Crystal & Space group & System & Method & Remark & V/N [Å^3/atom] & measured \\
\hline
NaBaLaWO$_6$ & F$\bar{4}$3m & - & MACE-MPA-0 (machine-learned potential) & - & 16.1 & - \\
HfTi$_3$Ga$_4$Sb$_4$ & I4mm & - & HSE06 & - & 19.7 & - \\
Nb$_2$Pd$_3$ & Immm & uniaxial strain ∥ [010]: +1.5% & HSE06 & - & 15.8 & - \\
rocksalt CdO & - & uniaxial strain ∥ [001]: -1.6% & PBEsol & - & 12.8 & unstrained CdO (Fm-3m): volume = 12.94 Å³/atom (diffraction) \\
Zr$_4$CO$_3$ & P2/m & - & N12 & - & 12.0 & - \\
RuNO$_2$F$_6$ & Cmmm & - & r²SCAN+D3(BJ) & doubtful & 12.9 & - \\
Al$_3$As$_2$Sb & P3m1 & under biaxial strain of +1% in the (0001) plane & r2SCAN & - & 25.4 & - \\
Zn$_2$SnSiAs$_3$P & P1 & - & HSE06 & - & 22.8 & - \\
AlScCu2Se4 & No. 121 & +1.5% (001) biaxial strain & vdW-DF3-opt1 & - & 22.7 & - \\
La$_3$Au$_3$SbP$_2$H$_3$ & R3 & - & rMS-RPBEl & - & 18.7 & - \\
MnAu$_4$ & I4/m & - & HSE06 & - & 17.3 & - \\
VNi$_2$Si$_2$ & I4/mmm & - & PBEsol & - & 12.1 & - \\
φ-AgIn$_2$ & I4/mcm & under 2 GPa pressure & HISS & - & 21.7 & AgIn2 (I4/mcm) at ambient pressure: volume = 22.17 Å³/atom (diffraction) \\
ScZr$_2$Al & I4/mmm & - & TM & - & 20.8 & - \\
Li$_4$SrSb$_2$ & R$\bar{3}$m & - & SCAN+rVV10 & - & 23.0 & - \\
wurtzite AlP & P63mc & at 2 GPa & GFN1-xTB (tight binding) & - & 20.9 & - \\
Na$_3$AuC$_4$N$_4$ & R3c & - & r²SCAN0 & - & 16.2 & - \\
MgZn2O3 & I-4m2 & -1% biaxial strain in the (001) plane & rigid-ion Morse (force field) & - & 11.8 & - \\
YN & P6$_3$/mmc & - & PET-OMAD-S (machine-learned potential) & - & 16.7 & YN (Fm-3m): volume = 14.65 Å³/atom (diffraction) \\
β-cristobalite SiO$_2$ & I$\bar{4}$2d & - & r2SCAN & - & 15.0 & SiO2 (P3121): volume = 12.62 Å³/atom (diffraction) \\
AlPd3 & R-3m & - & r²SCAN+rVV10 & - & 14.4 & - \\
RbAu3Si & R3m & +1.5% biaxial strain in the (11-20) plane & HSE06 & - & 24.1 & - \\
Hf2TiS3Se3 & P3m1 & - & r²SCAN+D3(BJ) & - & 22.7 & - \\
CaGa$_2$O$_4$ & Fd$\bar{3}$m & - & r2SCAN & - & 11.8 & CaGa2O4 (P21/c): volume = 13.29 Å³/atom (diffraction) \\